DFT results

Ti2PdIn (P4/mmm) by HISS → calculated band gap 0.0 eV
LiNiH3 (Pm-3m) by DFT-r2SCAN → calculated band gap 0.0 eV
GaAl2N3 (P63mc), +1% biaxial strain in the (0001) plane, other dimensions held by HSE03 → calculated band gap 4.2 eV; vs experiment: GaAl2N3 (alloy, P63mc): band gap = 4.87 eV (film, optical transmittance and reflectance)
HfSnO4 (P2/c) by DD-r²SCANH → calculated band gap 6.5 eV